Computed values

Within DFT-HSE06, AgRu [No. 166] (remark: doubtful: it includes the strain energy of another functional's geometry) is found to have a ΔHf of 0.69 eV atom⁻¹. Within MACE-MPA-0 (machine-learned potential), Cd2Zn3STe4 [No. 160] is found to have a ΔHf of -0.48 eV atom⁻¹. Within PET-MAD-S 1.6+D3(BJ) (machine-learned potential), CuBGe4N4 [No. 215] is found to have a ΔHf of 1.30 eV atom⁻¹. RuPt2AgAl4 [No. 47] was studied in MACE-MPA-0 (machine-learned potential), where its ΔHf equals -0.69 eV atom⁻¹. Within MACE-MPA-0 (machine-learned potential), MgLaNi2Sn2 [No. 164] is found to have a ΔHf of -0.50 eV atom⁻¹. Bi8SeS5 [No. 12] was studied in MACE-MPA-0 (machine-learned potential) (remark: doubtful: it includes the strain energy of another functional's geometry), where its ΔHf equals -0.25 eV atom⁻¹. MgHg3STe3 [No. 160] was studied in SevenNet-0 (machine-learned potential), where its ΔHf equals -0.33 eV atom⁻¹. MnCo2Cu4Pt [No. 42] was studied in DFT-r2SCAN, where its ΔHf equals -0.01 eV atom⁻¹. Mg3Sn5 [Pmmm] was studied in DFT-PBEsol (remark: doubtful: it relaxed to a cell whose proportions differ from the given one's by over 8%), where its ΔHf equals -0.12 eV atom⁻¹. Within DFT-r2SCAN, Rb2GeBr4 [No. 139] is found to have a ΔHf of -1.50 eV atom⁻¹. FeNiAl2 [No. 123] was studied in RPA@PBEsol (remark: doubtful: it includes the strain energy of another functional's geometry), where its ΔHf equals -0.45 eV atom⁻¹. In the lab, AlFe0.5Ni0.5 (alloy, Pm-3m) shows a formation enthalpy of -89 kJ/mol (high-temperature direct synthesis calorimetry). Within PET-OMat-S (machine-learned potential), CrFe5Si2 [No. 139] is found to have a ΔHf of -0.22 eV atom⁻¹. Ru4AuGa5 [P4/mmm] was studied in r2SCAN+SOC, where its ΔHf equals -0.29 eV atom⁻¹. Sc6AsS4 [Cmcm] was studied in DFT-HSE06 (remark: doubtful: it includes the strain energy of another functional's geometry), where its ΔHf equals -1.79 eV atom⁻¹. Sn2GeSi5 [No. 35] was studied in DFT-PBEsol, where its ΔHf equals 0.10 eV atom⁻¹. Li2MgSnS4 [No. 82] was studied in DFT-PBEsol, where its ΔHf equals -1.06 eV atom⁻¹. Cd2Hg2ZnTe5 [No. 119] was studied in DFT-r2SCAN, where its ΔHf equals -0.40 eV atom⁻¹. Pb3Y2MoO9 [No. 164] was studied in r2SCAN-L (remark: doubtful: it includes the strain energy of another functional's geometry), where its ΔHf equals -2.29 eV atom⁻¹. Within WC, SnSi2 [No. 156] (remark: doubtful: it includes the strain energy of another functional's geometry) is found to have a ΔHf of 0.13 eV atom⁻¹. Within PBEsol+D3, LuSbO4 [P2/c] (remark: doubtful: it includes the strain energy of another functional's geometry) is found to have a ΔHf of -2.49 eV atom⁻¹. Within RPA@PBEsol, TaMnNi2 [No. 123] (remark: doubtful: it includes the strain energy of another functional's geometry) is found to have a ΔHf of -0.19 eV atom⁻¹. Pd2AsTe3 [P-3m1] was studied in SG4, where its ΔHf equals -0.30 eV atom⁻¹. Within DFT (LDA), C10H6As4Se4 [Fmmm] (remark: doubtful: it includes the strain energy of another functional's geometry) is found to have a ΔHf of 0.39 eV atom⁻¹. Mg4Au3In [No. 123] was studied in DFT-r2SCAN, where its ΔHf equals -0.49 eV atom⁻¹. Within BEEF-vdW, LuLiO2 [P63/mmc] is found to have a ΔHf of -2.92 eV atom⁻¹. Within SevenNet-l3i5 (machine-learned potential), Hf3NbFe4 [No. 123] is found to have a ΔHf of -0.33 eV atom⁻¹. Within r2SCAN+rVV10, dithiobiurea [No. 14] is found to have a ΔHf of -0.04 eV atom⁻¹. SiSTe [No. 10] was studied in rVV10, where its ΔHf equals -0.17 eV atom⁻¹. Within DFT-r2SCAN, TaNbS5 [No. 6] is found to have a ΔHf of -0.75 eV atom⁻¹. Within MACE-MPA-0 (machine-learned potential), PdCo3SiGe3 [Cm] is found to have a ΔHf of -0.26 eV atom⁻¹. PdCo6 [No. 12] was studied in PET-OMat-S (machine-learned potential), where its ΔHf equals 0.05 eV atom⁻¹. Within DFT (LDA), Ta4Nb5 [No. 164] (remark: doubtful: it includes the strain energy of another functional's geometry) is found to have a ΔHf of 0.00 eV atom⁻¹.